gamma-CuI (F-43m) by r2SCAN => ion-clamped dielectric constant (r²SCAN) 5.78; vs expt.: electronic permittivity = 5.5 (optical dielectric constant)
2H-NbS₂ (No. 194) by r2SCAN (remark: the magnetic order is undecided) => highest magnetic moment on any atom 0.46 μ_B, spontaneous magnetization 0.16 T, magnitude of the spin polarisation P at the Fermi energy 72 %
ferroelectric SnPS₃ by r2SCAN => average volume per atom 24.7 Å³/atom; vs expt.: volume = 22.86 Å³/atom (diffraction)
Cr2 O6 V1 (No. 14) by r²SCAN+U => E_form -2.24 eV/atom
LiMnMo2O8 (P1) by r²SCAN+U => average volume per atom 11.0 Å³/atom
RbYCl3 (P63/mmc) by HSE06 => theoretical band-gap energy 0.00 eV
LuCr(BO3)2 (R-3) by PBE => mass per unit volume 5.63 g/cc, E_hull (compound itself excluded from the hull) 8 meV atom⁻¹, cohesive energy 6.56 eV/atom
KU2O6 (P4/mmm) by the learned potential PET-OMATPES, at its own relaxed structure and not DFT's => volume V after geometry optimisation with a machine-learned force field 16.64 Å³/atom, ML-potential energy of formation for structures optimised with the same potential -3.250 eV/atom, MLIP energy above competing phases (MLIP-relaxed structures) 30 meV atom⁻¹
Co1 H5 Rb2 (No. 42) by r2SCAN => magnetization M 0.00 Bohr magnetons per atom
Ca2 Hg1 Sn1 (No. 225) by r2SCAN => mass per unit volume 5.93 g/cc, E_hull (compound itself excluded from the hull) -45 meV atom⁻¹, cohesive energy 2.71 eV/atom
Y2AgGa3 (P3m1) by r2SCAN => mass per unit volume 6.56 g/cc, E_hull (compound itself excluded from the hull) 27 meV atom⁻¹, cohesive energy 3.92 eV/atom, N(E_F) 0.21 per eV per atom
VOF (Pna21) by r²SCAN+rVV10 => E_form -2.95 eV/atom
CsSrTeCl (P4/nmm) by a fit to the RPA's screening (on r²SCAN's bands) => screening wave vector 1.16 Å⁻¹
Cs1 Lu1 S2 (No. 194) by HSE06 => theoretical band-gap energy 3.04 eV
CoMnS2 (P3m1) by r²SCAN+rVV10 => magnetization M 0.00 Bohr magnetons per atom
Ba6 Pt11 Si3 (No. 156), non-spin-polarized by r2SCAN => mass per unit volume 11.03 g/cc, cohesive energy 5.36 eV/atom, N(E_F) 0.45 per eV per atom